DFT (LDA) predicts that a (010)-oriented surface of TiTaGe₂ (No. 38) (7.5 Å thick film) has an electronic density of states near the Fermi level (within about 0.2 eV) of 0.807 states/eV per atom.
DFT-r2SCAN gives Sn₂PbGeSi₄O₁₆ (No. 8) a CBM effective mass of 0.35 mₑ.
DFT-r2SCAN predicts that ordered In₀.₅Al₀.₅N (No. 156) ((0001) biaxial strain ε_∥ = +1.6%, ordered-cell indexing) has a theoretical widest band gap in the vicinity of the Fermi level of 1.412 eV and a theoretical ε(lowest unoccupied) − ε(highest occupied) of 1.412 eV. As measured, In0.5Al0.5N (alloy, wurtzite, P63mc) has an optical gap of 2.56 eV (film, sputtered on sapphire, degenerate n-type 10^20-10^21 cm-3, Burstein-Moss shifted).
PET-OMat-S (machine-learned potential) predicts that Mo₃W₃CoIr (No. 146) has a Voigt–Reuss–Hill shear modulus of 100.3 GPa, a Young's modulus (Voigt–Reuss–Hill average) of 267.4 GPa, a frequency of the highest optical mode at Γ in the computed cell of 280.3 1/cm and a ΔE_mix vs. Pm3̄ Mo₆CoIr and Pm3̄ W₆CoIr of -4.552 meV per atom.
PW91 predicts that the (010) surface of TiIrO4 (Cmmm) (6.5 Å film) has a workfunction of 6.25 eV.
DFT-PBEsol gives a (010)-oriented surface of VW₃ (No. 65) (4.4 Å thick film) a surface formation energy of 3.42 J m⁻².
DFT-PBEsol gives a (001)-oriented surface of lithium metaaluminate (No. 92) (14.1 Å thick film) an average nearest-neighbour interatomic distance of 1.779 angstrom, a geometric slab thickness excluding atomic radii of 12.74 angstrom and a separation of the closest pair of atoms of 1.671 angstrom.
DFT-r2SCAN gives a (110) slab of indium(III) arsenide (thickness ≈ 9 Å, Sb substituted for the outermost As) a theoretical E_g of 0.90 eV.
PBE+D3(BJ) predicts that a freestanding sheet of MoSeTe (No. 6) (1L nanosheet) has a cleavage energy of 0.65 J m⁻².
DFT-PBE gives Vac_Pb× in tetragonal lead titanium oxide (biaxially strained by +2% in the (001) plane, cell of 40 atoms) a theoretical widest band gap in the vicinity of the Fermi level of 1.764 eV and a theoretical ε(lowest unoccupied) − ε(highest occupied) of 0.000 eV.
DFT-PBEsol gives a (112̄0)-oriented surface of ordered Mg₀.₇₅Zn₀.₂₅S (No. 187) (4.2 Å thick film) an E_vac − E_CBM of 3.34 eV.
PBE+D3(BJ) predicts that a freestanding sheet of Sn₂PtS₂Se₄ (No. 8) (1L nanosheet) has a heat of formation of -0.33 eV atom⁻¹.
DFT-r2SCAN predicts that B20 cobalt monosilicide (No. 198) has a lattice parameter a of 4.384 angstrom. When CoSi (P213) is measured, a = 4.447 Å (FeSi type (B20), X-ray diffraction).
HSE06@PBE predicts that a (112̄0)-oriented surface of ordered Mg₀.₅Zn₀.₅O (No. 156) (6.6 Å thick film) has a theoretical direct band gap of 3.923 eV. Experiment gives Mg0.5Zn0.5O (alloy, P63mc) a band gap of 4.5 eV (film).
DFT-PBE predicts that the (0001) surface of corundum-type In2O3 (R-3c) (14.6 Å film) (remark: doubtful: it includes the strain energy of another functional's geometry) has a surface formation energy of 1.09 J m⁻².
DFT-PBE gives Mg_Ag in AgCuIn₄ (No. 97) (sublattice concentration 1/4) an electronic density of states near the Fermi level (within about 0.4 eV) of 0.384 states/eV per atom.